Nb4Cr2Si5 [Ibam] by GGA-PBEsol => formation enthalpy -0.60 eV atom⁻¹
AsHf3N [Cmcm] by the Boltzmann equation for a metal (on r2SCAN's electron-phonon coupling, with PBEsol's spin-orbit correction) => r2SCAN electron mean free path at 300 K, including any spin-orbit correction 8.3 nm, ρph(300 K) from r2SCAN with any SOC correction 37.26 micro-ohm cm, electrical resistivity of a square nanowire 8 nm wide at 300 K (r2SCAN, with any SOC correction) 48.9 micro-ohm cm, τ_Drude(300 K) 14.5 fs, resistivity along the most resistive direction divided by that along the least resistive (r²SCAN, any spin-orbit correction included) 2.82, r2SCAN electron-phonon resistivity at 300 K in the lowest-resistivity direction, including any SOC correction 27.42 micro-ohm cm
B2Co3Sm [P6/mmm] by r²SCAN (remark: 4f levels left out) => calculated band gap Eg 0.00 eV
Ca3CoIrO6 [R-3c] by r²SCAN => mass density 5.91 g/cc, formation energy with respect to competing phases 64 meV/atom, cohesive energy (E_coh) 5.43 eV atom⁻¹
Cd2HgMgSe4 [I-42m] by HSEsol => mean atomic volume 27.5 Å^3/atom
MgAg3Sn [Cmcm] by r2SCAN, with independent particles => 193 nm k value of the film 1.43, refractive index n of the film at 193 nm 0.88, thickness giving an optical density (OD) of 3 at a wavelength of 193 nm 80 nm
Cr2O4Si [Fddd] by r2SCAN+rVV10 => bulk modulus 128 GPa [observed: bulk modulus = 93.7 GPa (single crystal, high-pressure single-crystal X-ray diffraction to 9.22 GPa)]
Ir2InB2 [Cmmm] by r²SCAN => charge-current spin polarization Pj (majority spin positive) 0.00 %, min. plasma freq. over all directions 4.60 eV, ωp (maximum over directions) 6.91 eV, resistivity–MFP product 12.0 10⁻¹⁶ Ω m², resistivity × electron MFP, best axis 8.6 10⁻¹⁶ Ω m², ρλ figure of merit along the least favorable axis 17.7 10⁻¹⁶ Ω m²
AlO3Sc [P63cm] by HSE => calculated band gap Eg 6.34 eV
Ta13W3(010) surface [Amm2] by r2SCAN+rVV10 => surface energy σ 3.07 J m⁻²
BiTeY [P4/nmm] by r2SCAN+rVV10 => mean atomic volume 29.5 Å^3/atom
S3Sc2Y(10-12) surface [P-3m1] by r²SCAN => electron work function 2.60 eV
Cu2O3Sr [Cmmm] by r2SCAN+U => magnetization M 0.00 μB/atom
P2Pt6Sr [Pa-3] by r²SCAN => magnetization M 0.00 μB/atom
NH4MnF3 [Pnma] by r2SCAN+U => maximum local moment m_max 4.25 μB, saturation magnetic polarisation Js 0.00 T, energy of the lowest non-ferromagnetic order relative to the ferromagnetic state -26 meV per magnetic atom
ordered Mg0.8Zn0.2Se [Cmc21] by r2SCAN+rVV10 => mass density 3.66 g/cc, formation energy with respect to competing phases 23 meV/atom, cohesive energy (E_coh) 3.57 eV atom⁻¹